First-principles data

## ordered InP0.2As0.4Sb0.4 in C2/m, +4.5% shear, axes [001] and [010]
DFT (LDA) results
electronic DOS in a window of about ±0.2 eV centered on the Fermi energy: 0.521 states/eV per atom

## CuAu-ordered Al0.5Ga0.5N
r2SCAN+D3(BJ) results
remark: doubtful: it includes the strain energy of another functional's geometry
energy of mixing ΔE_mix (reference states: AlN and GaN, both in space group F-43m): 0.124 meV per atom

## ordered In2S0.5Se0.5 in C2/m
PET-OMAD-S (machine-learned potential) results
lowest q = 0 optical phonon frequency ν_opt (minus sign if imaginary): 32.49 1/cm

## Hf2V3Pt in R-3m, +0.75% uniaxial strain along [0001]
HSEsol+SOC results
calculated E_gap: 0.0 eV

## CrNi4 in I4/m
hybrid DFT (HSE06) results
electronic DOS in a window of about ±0.4 eV centered on the Fermi energy: 0.650 states/eV per atom
Γ-point frequency of the computational cell's topmost phonon branch: 292.7 1/cm

## MnAu2Ga in Fm-3m
OFR2 results
net spin moment: 1.0 μB per atom

## Ag2NaInI4 in P2/m
DFT-PBEsol results
volume: 31 Å³ per atom

## Mg3Au2Cu in Cmmm
HSEsol results
volume: 17 Å³ per atom

## ordered Cs0.25K0.25Rb0.5MgSb in I4mm
DFT-PBEsol results
electron effective mass m*: 0.28 m₀

## Nb2V3Al in R-3m, (11-20) plane strained biaxially by -1.2%
DFT-PBEsol results
electronic DOS in a window of about ±0.2 eV centered on the Fermi energy: 1.018 states/eV per atom
energy difference ΔE with respect to the unstrained lattice: 3.536 meV per atom
avg. in-plane stress (+ = tension): -3.288 GPa

## inverse perovskite Sr3SnO
DFT-PBEsol results
ΔH_f: -1.6 eV per atom

## RhCo2Sn in P4/mmm
PBEsol+SOC results
electronic DOS in a window of about ±0.2 eV centered on the Fermi energy: 1.677 states/eV per atom
largest atomic spin magnetic moment: 1.438 μB
magnitude of the largest atomic orbital magnetic moment: 0.101 μB

## Ga2AlPAs2 in I-4m2, under biaxial strain of +1.6% in the (001) plane, other dimensions fixed
DFT (r2SCAN) results
average nearest-neighbor distance: 2.440 angstrom
smallest first-neighbour distance of arsenic: 2.466 angstrom
longest As–neighbour distance in the first coordination sphere: 2.471 angstrom

## ordered CsCl0.2I0.8 in Immm
PET-MAD-S 1.6 (machine-learned potential) results
volume: 55 Å³ per atom

## Al2C in P-3m1
r2SCAN+D3(BJ) results
electronic DOS in a window of about ±0.2 eV centered on the Fermi energy: 0.137 states/eV per atom

## Li3PSe4 in P-43m
hybrid DFT (HSE06) results
volume: 31 Å³ per atom

## Sr2Al2O5 in C2/m
rigid-ion Morse (force field) results
modulus of rigidity (Hill average): 55.59 GPa
polycrystalline Young's modulus (Hill): 142.1 GPa
Hill-averaged Poisson ratio: 0.278
polycrystalline longitudinal elastic wave velocity v_l: 6.336 km/s
v_t (polycrystal): 3.514 km/s
Debye temperature derived from elastic moduli: 499.9 K

## Li2ZnCdIn2Se6 in P1
DFT-PBEsol results
volume: 25 Å³ per atom

## Fe2Co3Pd in P4mm
DFT-PBEsol results
electronic DOS in a window of about ±0.2 eV centered on the Fermi energy: 0.903 states/eV per atom
spin polarisation near the Fermi level: -67.74 %
modulus of rigidity (Hill average): 82.38 GPa
polycrystalline Young's modulus (Hill): 218.9 GPa
elastic stiffness coefficient c11: 304.9 GPa
elastic stiffness coefficient c12: 139.3 GPa

## ZrAgGa in Amm2
DFT (LDA) results
electronic DOS in a window of about ±0.4 eV centered on the Fermi energy: 0.640 states/eV per atom

## MgRuIrGe in F-43m
hybrid DFT (HSE06) results
remark: without LO-TO splitting
highest optical phonon frequency at Γ: 356 1/cm

## Y2CuAgC in P4/mmm
MACE-MPA-0 (machine-learned potential) results
lowest q = 0 optical phonon frequency ν_opt (minus sign if imaginary): 39.08 1/cm

## SrLaPt2As2 in P-3m1
PET-OMat-S (machine-learned potential) results
modulus of rigidity (Hill average): 31.62 GPa
polycrystalline Young's modulus (Hill): 84.11 GPa
elastic stiffness coefficient c11: 159.9 GPa
elastic stiffness coefficient c12: 102.8 GPa
elastic stiffness coefficient c13: 37.79 GPa
elastic stiffness coefficient c33: 108.2 GPa

## Mg3Au2In in P4/mmm
DFT (r2SCAN) results
volume: 19 Å³ per atom

## AgHg2GaSe3S in Cm
hybrid DFT (HSE06) results
calculated E_gap: 0.7 eV

## ordered Mg0.75Cd0.25Te0.25S0.75 in R3m
DFT-PBEsol results
calculated E_gap: 1.6 eV

## β-PbO2, +0.75% uniaxial deformation along [100]
SOGGA results
remark: without LO-TO splitting
highest optical phonon frequency at Γ: 619 1/cm
observed: unstrained PbO2 (P42/mnm): highest zone-centre phonon = 653 cm⁻¹ (Raman)

## AuIrS2 in R-3m
DFT-PBEsol results
incompressibility: 135 GPa

## Zr2CN4 in P-3m1
MACE-MPA-0 (machine-learned potential) results
elastic stiffness coefficient c44: 30.85 GPa
Hill-averaged Poisson ratio: 0.359
polycrystalline longitudinal elastic wave velocity v_l: 6.209 km/s
v_t (polycrystal): 2.908 km/s
Debye temperature derived from elastic moduli: 416.5 K

## YRh2NiB in P4/mmm, -2% uniaxial deformation along [100]
DFT (r2SCAN) results
lattice constant c: 3.993 angstrom
ρ_calc: 8.797 g/cm³
average nearest-neighbor distance: 2.201 angstrom
smallest first-neighbour distance of yttrium: 2.860 angstrom
longest Y–neighbour distance in the first coordination sphere: 2.935 angstrom
average strain perpendicular to the loading direction: 0.538 %

## MgHfAu2Si2 in P-6m2
DFT (LDA) results
electronic DOS in a window of about ±0.2 eV centered on the Fermi energy: 0.288 states/eV per atom

## Sr2SiO4 in I4/mmm
SevenNet-l3i5 (machine-learned potential) results
remark: without LO-TO splitting
highest optical phonon frequency at Γ: 579 1/cm